Formula	Symmetry	Theory	Remark	Result	experimental value
Co<sub>2</sub>NiTi	P4/mmm	r2SCAN	-	largest atom-resolved magnetic moment 1.36 μB; μ<sub>0M</sub> 0.46 T; absolute value of the spin polarization at E<sub>F</sub> 88 %	-
Ba<sub>7</sub>Co<sub>3</sub>FeLaMo<sub>4</sub>O<sub>24</sub>	R3m	r2SCAN	-	largest atom-resolved magnetic moment 3.73 μB; μ<sub>0M</sub> 0.27 T; absolute value of the spin polarization at E<sub>F</sub> 100 %; energetic preference for ferromagnetism over the lowest-lying alternative ordering 9 meV per magnetic atom	-
CuAu-type NiPt	-	r2SCAN	-	largest atom-resolved magnetic moment 0.98 μB; μ<sub>0M</sub> 0.57 T; absolute value of the spin polarization at E<sub>F</sub> 61 %; energetic preference for ferromagnetism over the lowest-lying alternative ordering 36 meV per magnetic atom	Ni0.5Pt0.5 (alloy, Fm-3m): ordered moment 0.28 μB (for Ni, magnetic diffuse neutron scattering); NiPt (disordered, Fm-3m): saturation moment per atom 0.25 μB (disordered, vibrating sample magnetometer)
Cu<sub>2</sub>Mn<sub>2</sub>NaO<sub>12</sub>V<sub>3</sub>	C2/c	r2SCAN	the magnetic order is undecided	largest atom-resolved magnetic moment 3.68 μB; μ<sub>0M</sub> 0.39 T; energetic preference for ferromagnetism over the lowest-lying alternative ordering -27 meV per magnetic atom	-
CuF<sub>32</sub>Sr<sub>3</sub>Y<sub>8</sub>	Cm	r²SCAN0	the magnetic order is undecided	largest atom-resolved magnetic moment 0.84 μB; μ<sub>0M</sub> 0.02 T	-
OV<sub>3</sub>	P4<sub>2</sub>/mnm	r2SCAN	-	largest atom-resolved magnetic moment 0.78 μB; μ<sub>0M</sub> 0.00 T; absolute value of the spin polarization at E<sub>F</sub> 0.00 %	-
Ni8HfNb15O48	P1	r²SCAN+U	the magnetic order is undecided	largest atom-resolved magnetic moment 1.70 μB; μ<sub>0M</sub> 0.22 T; energetic preference for ferromagnetism over the lowest-lying alternative ordering 0.0 meV per magnetic atom	-
NaPd<sub>7</sub>	P6<sub>3</sub>/mmc	BEEF-vdW	the magnetic order is undecided	largest atom-resolved magnetic moment 0.30 μB; μ<sub>0M</sub> 0.17 T; absolute value of the spin polarization at E<sub>F</sub> 36 %; energetic preference for ferromagnetism over the lowest-lying alternative ordering 3 meV per magnetic atom	-
CLa<sub>3</sub>Sb	Cmmm	r2SCAN	the magnetic order is undecided	largest atom-resolved magnetic moment 0.06 μB; μ<sub>0M</sub> 0.04 T; absolute value of the spin polarization at E<sub>F</sub> 2 %	-
NiCu4C4	P-3m1	r2SCAN	the magnetic order is undecided	largest atom-resolved magnetic moment 0.33 μB; μ<sub>0M</sub> 0.03 T; absolute value of the spin polarization at E<sub>F</sub> 10 %; energetic preference for ferromagnetism over the lowest-lying alternative ordering 0.0 meV per magnetic atom	-
Mo2GeN	P63/mmc	r2SCAN	the magnetic order is undecided	largest atom-resolved magnetic moment 0.31 μB; μ<sub>0M</sub> 0.00 T; absolute value of the spin polarization at E<sub>F</sub> 0.00 %; energetic preference for ferromagnetism over the lowest-lying alternative ordering 0.0 meV per magnetic atom	-
CaFe4Ga2	P42/mnm	r2SCAN	-	largest atom-resolved magnetic moment 2.74 μB; μ<sub>0M</sub> 1.08 T; absolute value of the spin polarization at E<sub>F</sub> 21 %; energetic preference for ferromagnetism over the lowest-lying alternative ordering 8 meV per magnetic atom	-